Simulation summary

Q: What does r2SCAN+rVV10 give for K3Cu3Nb2Se8 [C2/c]?
A: The volume is 26.8 Å³/atom.

Task: estimate the r2SCAN+U+rVV10 result for RbTi2Cl8 [P-1].
Answer: volume 28.7 Å³/atom

Task: estimate the DFT (r2SCAN) result for cubic TlF3 [Im-3, No. 204].
Answer: volume 17.5 Å³/atom
Measurements on TlF3 (Pnma) find a volume of 12.25 Å³/atom (diffraction).

Q: What does r2SCAN+U give for monoclinic Ag2CuPt2O6 [C2/m, No. 12]?
A: The volume is 14.0 Å³/atom.

Q: What does r2SCAN+U give for Tl2HgNpI6 [R3]?
A: The volume is 50.1 Å³/atom.

Task: estimate the DFT (r2SCAN) result for rhombohedral Fe6CoPd [R-3m, No. 166].
Answer: volume 12.2 Å³/atom

Task: estimate the DFT (r2SCAN) result for orthorhombic CuAg2Zn6 [Cmmm, No. 65].
Answer: volume 15.0 Å³/atom

Task: estimate the DFT (r2SCAN) result for tetragonal Na3CmF8 [I4/mmm, No. 139].
Answer: volume 13.0 Å³/atom

Task: estimate the r2SCAN+rVV10 result for monoclinic La4Bi2TeSe [P2/m, No. 10].
Answer: volume 33.6 Å³/atom

Task: estimate the DFT (r2SCAN) result for tetragonal TaNb5W4 [P4/mmm, No. 123].
Answer: volume 17.0 Å³/atom

Q: What does DFT (r2SCAN) give for monoclinic Dy3ONS2 [C2/m, No. 12]?
A: The volume is 19.3 Å³/atom.

Q: What does r2SCAN+rVV10 give for rhombohedral PuIClF [R3m, No. 160]?
A: The volume is 26.2 Å³/atom.